With PBE, we obtain for antiperovskite Mn3PdN (Pm-3m, no. 221) (treated as non-magnetic) an electronic density of states near the Fermi level (within about 0.4 eV) of 1.426 states/eV per atom and an E − EFM (FM-initialized reference) of 193.6 meV per Mn atom.
Calculations on In4Te2SeS (P3m1, no. 156) with LDA yield a formation energy per atom of -0.40 eV/atom.
Calculations on scheelite-type NaO4I (I41/a) (-3% biaxial strain in the (001) plane) with optB88-vdW yield a volume per atom of 14.0 Å³/atom. Experiment gives unstrained NaO4I (I41/a) a volume of 14.18 Å³/atom (diffraction).
Calculations on C2/c iron(II) metasilicate clinopyroxene (magnetic ordering: ferromagnetic) with HSE06 yield a largest local magnetic moment (spin contribution) of 3.388 Bohr magnetons.
With rVV10, we obtain for WMoS6 (Amm2, no. 38) (ε_biax = +3% in the (001) plane) a volume per atom of 22.6 Å³/atom.
With PBE, we obtain for Li2BiAsF12 (P-1, no. 2) (uniaxially strained by -1% along [001]) a volume per atom of 13.8 Å³/atom.
Calculations on Ta2MoS8 (Cmmm, no. 65) with PET-OMAD-S (machine-learned potential) (remark: without LO-TO splitting) yield a highest-frequency Γ mode without LO–TO splitting of 470 cm^-1.
Calculations on V4InC3 (P63/mmc, no. 194) with PBE yield an a-axis length of 2.970 angstrom, a lattice parameter c of 23.44 angstrom, a theoretical density of 6.578 g/cm³ and an average distance from each atom to its closest neighbor of 2.158 angstrom.